Computed values

In the lab, TlTaS3 (Pnma) shows a = 9.228, b = 3.503, c = 14.209 Å (diffraction, on the paper's own axes). With GGA-PBEsol, we obtain for orthorhombic TlTaS3 (Pnma) an a of 9.138 Å, a lattice constant b of 3.465 Å and a lattice parameter c of 14.156 Å.

Measurements on Pb2MnO4 (P-421c) find a volume of 14.98 Å³/atom (diffraction). With DFT-LDA, we obtain for tetragonal Pb2MnO4 (P-42_1c) a V/N of 14.3 Å^3/atom.

Experimentally, HgIn2Se4 (I-4) has a = 5.77 Å (tetragonal). Calculations on defect chalcopyrite HgIn2Se4 with vdW-DF3-opt2 yield an a of 5.881 Å and a lattice parameter c of 11.630 Å.

Experiment gives Ti3SiC2 (P63/mmc) a Debye temperature of 813 K (312 MAX phase, from elastic constants). With HSE06+D3, we obtain for α-Ti3SiC2 a Debye temperature of 891 K.

Experiment gives AgIO3 (Pca21) a volume of 15.94 Å³/atom (diffraction). Calculations on orthorhombic AgIO3 (Pca2_1) with AM05 yield a V/N of 15.6 Å^3/atom.

Calculations on marokite (CaMn2O4) with PBE+D3 (remark: in its own antiferromagnetic order) yield a net spin moment of 0.00 Bohr magnetons per atom.

With rVV10, we obtain for BaCrO4 (Pnma) a shear modulus (isotropic average) of 11.8 GPa, an E_iso of 33.0 GPa, a polycrystalline Poisson's ratio ν of 0.403, an elastic stiffness constant C11 of 94.1 GPa, an elastic stiffness constant C12 of 52.1 GPa and an elastic stiffness constant C13 of 39.5 GPa.

When BeO (P63mc) is measured, the band gap is 10.6 eV. With HSE, we obtain for wurtzite BeO (P63mc) a theoretical smallest direct gap of 9.64 eV.

Calculations on orthorhombic LaNiC2 (Amm2) with r²SCAN yield a formation energy per atom of -0.34 eV atom⁻¹.

Measurements on CoSb3 (Im-3) find a shear modulus of 60 GPa (skutterudite, 298 K, 99% dense), a Young's modulus of 148 GPa (ultrasound and nanoindentation) and a Poisson's ratio of 0.22. With B3LYP, we obtain for CoSb3 (Im-3) a shear modulus (isotropic average) of 61.7 GPa, an E_iso of 146 GPa, a polycrystalline Poisson's ratio ν of 0.185, an elastic stiffness constant C11 of 176 GPa, an elastic stiffness constant C12 of 27.8 GPa and an elastic stiffness constant C13 of 27.8 GPa.

Calculations on rhombohedral YFe3 (R-3m) with optB86b-vdW yield a V/N of 14.6 Å^3/atom.

As measured, TlSbS2 (P-1) has a band gap of 1.56 eV (300 K, indirect, reflectivity). Calculations on triclinic TlSbS2 (after r2SCAN+rVV10 structural relaxation) with DD-r2SCANH with spin-orbit coupling yield a theoretical band gap of 1.97 eV.

With G0W0@r2SCAN+U, we obtain for triclinic CuWO4 (P-1) (after r2SCAN+U structural relaxation) a theoretical smallest direct gap of 3.67 eV.

In the lab, V4O7 (P-1) shows a volume of 9.82 Å³/atom (diffraction). With r2SCAN+U, we obtain for triclinic V4O7 (P-1) a V/N of 10.2 Å^3/atom.

Experiment gives ScF3 (Pm-3m) a formation enthalpy of -1629.2 kJ/mol (298 K). With HSE, we obtain for cubic ScF3 a formation energy per atom of -4.20 eV atom⁻¹.

As measured, GaAsO4 (P3121) has a C11 of 59.32 GPa (single crystal, Brillouin spectroscopy) and a C12 of 21.1 GPa (single crystal, Brillouin spectroscopy). Calculations on alpha-quartz-type GaAsO4 (P3121) with PBE+D3 yield a shear modulus (isotropic average) of 21.7 GPa, an E_iso of 54.5 GPa, a polycrystalline Poisson's ratio ν of 0.255, an elastic stiffness constant C11 of 53.7 GPa, an elastic stiffness constant C12 of 22.1 GPa and an elastic stiffness constant C13 of 24.6 GPa.

When CoTa2O6 (P42/mnm) is measured, a = 4.73, c = 9.16 Å (trirutile). Calculations on tetragonal CoTa2O6 (P4_2/mnm) with revPBE+D3 (remark: D3 may have made this false) yield an a of 4.783 Å and a lattice parameter c of 9.157 Å.

Experiment gives CaF2 (Fm-3m) a shear modulus of 42 GPa (cubic, polycrystal, 293 K), a Young's modulus of 110 GPa, a Poisson's ratio of 0.29 (fluorite), a C11 of 164.4 GPa (cubic, single crystal, 298 K) and a C12 of 46 GPa (293 K). With revPBE, we obtain for CaF2 (Fm-3m) a shear modulus (isotropic average) of 33.8 GPa, an E_iso of 87.1 GPa, a polycrystalline Poisson's ratio ν of 0.288, an elastic stiffness constant C11 of 142 GPa, an elastic stiffness constant C12 of 31.6 GPa and an elastic stiffness constant C13 of 31.6 GPa.

With B3LYP, we obtain for tetragonal Ba9SrTi10O30 (P4) a formation energy per atom of -3.38 eV atom⁻¹.

In the lab, WB2 (P63/mmc) shows a bulk modulus of 349 GPa (powder, ultrasonic). Calculations on hP12-WB2 with SCAN yield a bulk elastic modulus of 341 GPa.

In the lab, LaPt (Cmcm) shows a formation enthalpy of -199 kJ/mol, or -1.03 eV/atom (298 K, high temperature calorimetry). Calculations on orthorhombic LaPt (Cmcm) with r2SCAN+D4 yield a formation energy per atom of -1.25 eV atom⁻¹.

As measured, Ni3TeO6 (R3) has an ordered moment of 2.03 μB (for Ni, neutron powder diffraction). With BLYP, we obtain for rhombohedral Ni3TeO6 (R3) a Ni spin magnetic moment m_s of 1.49 μB.

Experiment gives BaPd(IO3)4 (P1) a volume of 16.60 Å³/atom (293 K, diffraction). Calculations on triclinic BaPd(IO3)4 (P1) with BLYP yield a V/N of 19.7 Å^3/atom.

As measured, OsSe2 (Pa-3) has a = 5.945 Å (pyrite type). Calculations on OsSe2 (Pa-3) with rVV10 yield an a of 6.098 Å.

Experimentally, Sc (P63/mmc) has a = 3.31 Å (hexagonal). Calculations on hcp Sc with optB86b-vdW yield an a of 3.288 Å and a lattice parameter c of 5.095 Å.

In the lab, ErSi (Cmcm) shows a = 4.195, b = 10.353, c = 3.779 Å (diffraction, on the paper's own axes). Calculations on orthorhombic ErSi (Cmcm) with GGA-PBE yield an a of 4.231 Å and a lattice constant b of 10.436 Å.

When Cu2ZnSiS4 (Pmn21) is measured, a = 7.437, b = 6.4, c = 6.139 Å (296 K, diffraction, on the paper's own axes). With r2SCAN+D4, we obtain for orthorhombic Cu2ZnSiS4 an a of 7.279 Å, a lattice constant b of 6.383 Å and a lattice parameter c of 6.093 Å.

Calculations on α-BeBr2 with B3LYP (remark: it relaxed far from the starting structure) yield a theoretical band gap of 6.91 eV.

Measurements on CuCl (F-43m) find a band gap of 3.4 eV (sphalerite, 4.2 K, direct). Calculations on zincblende CuCl (F-43m) (structure relaxed at the r²SCAN level) with HSE yield a theoretical smallest direct gap of 2.41 eV.

With PBE0, we obtain for huebnerite MnWO4 (remark: in its own antiferromagnetic order) a net spin moment of 0.00 Bohr magnetons per atom.

In experiments on NiS2 (Pa-3), a = 5.687 Å. With revPBE, we obtain for pyrite-type NiS2 (Pa-3) an a of 5.693 Å.

Calculations on vacancy-ordered double perovskite Cs2SnBr6 (Fm-3m) (after r2SCAN+rVV10 structural relaxation) with G0W0@HSE06 yield a theoretical smallest direct gap of 3.82 eV.